Calculated properties

compound  space group  system  method  result  observed
AgP  F-43m, #216  -  DFT (r2SCAN)  volume 22 Å³ per atom  -
Ta5W2  R-3m  (0001) surface  r²SCAN+rVV10  surface energy 3.4 J/m²  -
ScIrCu(211) slab  Imma, #74  -  DFT (r2SCAN)  surface energy 1.8 J/m²  -
NbSe2Cl2  P-1  -  r²SCAN+rVV10  formation energy -1.2 eV per atom  -
cubic Laves phase HfCr2  -  -  DFT (r2SCAN)  density 9.96 g/cm³; energy above competing phases 85 meV/atom; cohesive energy 4.36 eV/atom; states at Fermi level 0.43 per eV per atom  HfCr2 (C14, P63/mmc): density 10.2 g/cm³
ZrTa2C  Cmmm, #65  -  r²SCAN+rVV10  formation energy -0.5 eV per atom  -
MnFe  Pmma, #51  -  DFT (r2SCAN)  magnetic moment 0.0 μB per atom  -
BaSr3Hf4O12  Pm, #6  -  hybrid DFT (HSE06)  calculated band gap 5.6 eV  -
LaPt2Ge2(201) slab  P21/c, #14  -  DFT (r2SCAN)  surface energy 1.2 J/m²  -
NbTe3  Cmcm, #63  -  r²SCAN+rVV10  energy of the cheapest swap of two unlike atoms 3.78 eV  -
MgHf2Pt2(201) slab  P4/mbm, #127  -  DFT (r2SCAN)  surface energy 1.6 J/m²  -
Pt4Cu3Sn  I4/mmm, #139  -  DFT (r2SCAN)  magnetic moment 0.0 μB per atom  -
Pd2Ge  I4/mmm, #139  -  DFT (r2SCAN)  density 9.61 g/cm³; energy above competing phases 79 meV/atom; cohesive energy 4.47 eV/atom; states at Fermi level 0.29 per eV per atom  Pd2Ge (Fe2P type, P-62m): density 10.69 g/cm³ (X-ray density)
Cu2Ga2SeS3  C2, #5  -  hybrid DFT (HSE06)  calculated least direct gap 1.99 eV  CuGaS1.5Se0.5 (alloy, I-42d): band gap 2.29 eV (experimental value quoted from Samanta)
Ba8Sr8Ti15GeO48  Imm2  -  r²SCANh  magnetic moment 0.0 μB per atom  -
mercury(II) telluride (HgTe)  P3221, #154  -  DD-r²SCANH with spin-orbit coupling  excess of the least direct gap over the band gap by DD-r2SCANH 0.06 eV  -